Computed values

## orthorhombic Mo2BC (Cmcm, No. 63)
HSE06 results
isotropic shear modulus: 214 GPa
isotropic Young's modulus: 535 GPa
isotropic Poisson's ratio: 0.249
elastic constant C11: 605 GPa
elastic constant C12: 224 GPa
elastic constant C13: 230 GPa
observed: Young's modulus 460 GPa (orthorhombic)

## Ta2AlC MAX phase (P63/mmc)
vdW-DF3-opt2 results
bulk modulus: 200 GPa
observed: bulk modulus 251 GPa (MAX phase)

## orthorhombic TiOBr (Pmmn, No. 59)
r²SCAN results
remark: in its own antiferromagnetic order
net magnetic moment: 0.00 μB/atom

## SnHf2C MAX phase (P6_3/mmc, No. 194)
BEEF-vdW results
formation energy: -0.71 eV/atom

## monoclinic Ga2O3
revPBE results
bulk modulus: 148 GPa
observed: bulk modulus 202 GPa (β)

## LiEuPSe4 (Ama2)
r²SCAN results
lattice constant a: 9.803 Å
lattice constant b: 9.898 Å
lattice constant c: 7.425 Å
observed: a = 10.559, b = 10.415, c = 6.492 Å (crystal structure refinement, on the paper's own axes)

## EuRu4Sb12 (Im-3)
LDA results
volume: 22.9 Å³/atom

## rhombohedral CsIO3 (R3m, No. 160)
B3LYP results
volume: 22.6 Å³/atom
observed: volume 20.37 Å³/atom (296 K, diffraction)

## monoclinic MoAg2I4O14 (C2/c, No. 15)
revPBE+D3 results
volume: 14.9 Å³/atom
observed: volume 14.80 Å³/atom (293 K, diffraction)

## hexagonal Gd5Si3 (P6_3/mcm, No. 193)
BLYP results
lattice constant a: 8.641 Å
lattice constant c: 6.635 Å
observed: a = 8.51, c = 6.39 Å (Mn5Si3 type)

## AgAsSe2 (R-3m)
r²SCAN results
formation energy: -0.08 eV/atom
observed: AgAsSe2 (phase not stated): formation enthalpy -54.4 kJ/mol (298 K, EMF)

## 3R-ZrCl2
PBEsol results
lattice constant c: 20.642 Å
observed: a = 3.382, c = 19.38 Å (diffraction)